DFT results

1. Si7C [P-43m, cubic], neutral missing Si atom (next to 1 C), 32-atom cell: GGA-PBE electronic density of states near the Fermi level (within about 0.4 eV) 0.218 states/eV per atom
2. Ca4HfZr3Te12 [P-1, triclinic]: GGA-PBEsol mixing energy relative to CaHfTe3 and CaZrTe3 in the Pnma structure -0.101 meV atom⁻¹
3. ZrS2(001) surface [P21/c, monoclinic], 9.3 Å film: HSE06@PBE valence band maximum below the vacuum level 5.86 eV [measured: ZrS2 (P-3m1): ionisation energy 6.9 eV (single crystal, (001) face, photoemission threshold)]
4. PbCdSSe [R3m], (11-20) surface, 6.1 Å film: HSE03 calculated Eg (direct) 2.646 eV
5. Al2PAs [Pmn21], (100) surface, 7.9 Å film: HSEsol calculated Eg (direct) 1.905 eV
6. SnGe4Si(11-20) surface [P3m1, trigonal], 6.1 Å film, hydrogen-capped: GGA-PBEsol calculated Eg (direct) 1.395 eV
7. TiMoSi4(001) surface [P2/c, monoclinic], 11.8 Å film: LDA work function Φ 4.82 eV
8. NbMoB4 [P6/mmm, hexagonal], Hf replacing Nb, 1 in 4: GGA-PBEsol cell parameter a 3.082 angstrom, c lattice constant 6.507 angstrom, average distance from the dopant site to its 12 nearest neighbors 2.429 angstrom, relative variation of the volume per atom 0.917 %
9. wurtzite MgO: PBEsol+D3(BJ) calculated largest eigenvalue gap in the neighborhood of the Fermi level 3.418 eV, calculated electronic gap between occupied and empty levels 3.418 eV [measured: MgO (Fm-3m): band gap 7.8 eV (direct)]
10. Hf4S4Te3Se, sheet: r²SCAN ⟨dNN⟩ 2.635 angstrom, vertical height h between the lowest and highest atoms 3.751 angstrom, cell parameter a 7.565 angstrom, lattice parameter b 13.06 angstrom, mean Se–neighbor distance (3 nearest neighbors) 2.655 angstrom, mean Te–neighbor distance (3 nearest neighbors) 2.881 angstrom
11. ScSb3Se2Te4, sheet: HSE06 calculated largest eigenvalue gap in the neighborhood of the Fermi level 1.232 eV, calculated electronic gap between occupied and empty levels 1.232 eV
12. CdZn4S5 [R3m], (11-20) surface, 7.7 Å film: RPBE (remark: doubtful: it includes the strain energy of another functional's geometry) surface energy 0.21 J/m2
13. chalcopyrite ZnSnAs2(110) surface, 4.1 Å film: rSCAN valence band maximum below the vacuum level 5.37 eV
14. BiSbSe2Te [R3m, rhombohedral], sheet, 3 layers: PBE+D3(BJ) calculated band-gap energy 0.49 eV [measured: bulk BiSbSe2Te (alloy, R-3m): band gap 0.16 eV (300 K, onset of infrared transmittance)]
15. Sn3Si3N8 [P-6, hexagonal], S replacing N (next to 3 Si), 1 in 16: r²SCAN (remark: doubtful) cell spin magnetic moment 0.184 Bohr magnetons, maximum local spin moment 0.011 Bohr magnetons
16. InGaAl2O6 [R3]: GGA-PBE directionally averaged hole effective mass (harmonic mean) 2.022 m_e, mixing energy relative to GaAlO3 and InAlO3 in the R32 structure 4.634 meV atom⁻¹